Simulation summary

Calculations on Sb substituting for Sn in Rh7Sn (Fm-3m) (1 in 4) with r2SCAN yield a lattice constant a of 7.720 Å, a mean distance from the doped site to its 12 nearest neighbours of 2.728 Å and a change in volume per atom of 0.080 %.

Calculations on the Ni_Mn defect in MnRb₂F₅ (P4/mmm) (sublattice concentration 1/4) with r2SCAN (remark: doubtful) yield a lattice constant a of 6.110 Å and a change in volume per atom of -0.079 %.

With r2SCAN+D3(BJ), we obtain for IrS2O8 (C2/m) a lattice constant a of 9.467 Å and a lattice constant c of 4.587 Å.

Calculations on YMgO₄ (Cm) with r2SCAN yield a lattice constant a of 6.582 Å, a lattice constant b of 3.586 Å, a lattice constant c of 6.018 Å, a density of 4.161 g/cm³, a mean distance to the nearest neighbour of 1.891 Å and a mean distance from Mg to its 7 nearest neighbours of 2.233 Å.

Calculations on Ag substituting for Ge in chalcopyrite CdGeAs2 (I-42d) (1 in 8) with r2SCAN yield a lattice constant a of 5.960 Å, a lattice constant c of 11.44 Å, a mean distance from the doped site to its 4 nearest neighbours of 2.525 Å and a change in volume per atom of 0.567 %.

Calculations on the Sn_In defect in In₂ZnAg₉ (P4/mmm) (sublattice concentration 1/4) with r2SCAN yield a lattice constant a of 4.220 Å, a lattice constant c of 12.00 Å, a mean distance from the doped site to its 12 nearest neighbours of 2.970 Å and a change in volume per atom of 0.472 %.

Calculations on In₃AgPdIrY₃ (P3) with r2SCAN yield a lattice constant a of 7.800 Å and a lattice constant c of 3.764 Å.

With r2SCAN, we obtain for Au substituting for Ni (3-fold site) in SrNi12B6 (R-3m) (4.17% Au) a lattice constant a of 9.566 Å, a lattice constant c of 7.409 Å, a mean distance from the doped site to its 3 nearest neighbours of 2.299 Å and a change in volume per atom of 2.023 %.

Calculations on Ti4CoAg (P4/mmm) with r2SCAN yield a lattice constant a of 2.967 Å and a lattice constant c of 10.74 Å.

With PBEsol, we obtain for a (110) film of MgTaPt2 (about 12 Å thick) a lattice constant a of 4.044 Å, a lattice constant b of 7.658 Å, a mean distance to the nearest neighbour of 2.748 Å and a height between the outermost atoms of 10.88 Å.

With r2SCAN, we obtain for L21 AlCo₂Ta a lattice constant a of 5.922 Å. Experiment gives it a = 5.93 Å.

Calculations on the Sr_La defect (14-fold site) in Pb₃AgLa₅ (P6₃/mcm) (sublattice concentration 1/20) with r2SCAN yield a lattice constant a of 9.829 Å, a lattice constant c of 7.051 Å, a mean distance from the doped site to its 14 nearest neighbours of 3.779 Å and a change in volume per atom of 0.431 %.

With r2SCAN, we obtain for ScZnCrO4 (Imma) a lattice constant a of 5.929 Å, a lattice constant b of 6.128 Å and a lattice constant c of 8.501 Å.

Calculations on the N_C defect in Ru₆Hf₂C (Fm3̄m) (sublattice concentration 1/4) with r2SCAN yield a lattice constant a of 7.963 Å, a mean distance from the doped site to its 6 nearest neighbours of 2.036 Å and a change in volume per atom of -0.076 %.

Calculations on breyite (calcium metasilicate) (P1̄) with r2SCAN yield a lattice constant a of 6.653 Å, a lattice constant b of 6.696 Å and a lattice constant c of 9.275 Å.

Calculations on NbMoPt4 (Pmmm) with r2SCAN yield a lattice constant a of 2.784 Å, a lattice constant b of 3.966 Å, a lattice constant c of 8.417 Å, a density of 17.32 g/cm³, a mean distance to the nearest neighbour of 2.760 Å and a mean distance from Nb to its 12 nearest neighbours of 2.804 Å.